Compound & Symmetry & Case & Theory & Result & experimental value \\
\hline
delta-GaSe & - & 2D form, thickness of 3 layers & LDA & VBM depth below vacuum 5.5 eV & GaSe (P-6m2): ionisation energy 5.4 eV (ultraviolet photoemission in ultrahigh vacuum) \\
In2GaSb3 & I-4m2 & (100) surface, 6.9 Å film & PBE & E$_{vac}$ − E$_{CBM}$ 4.3 eV & - \\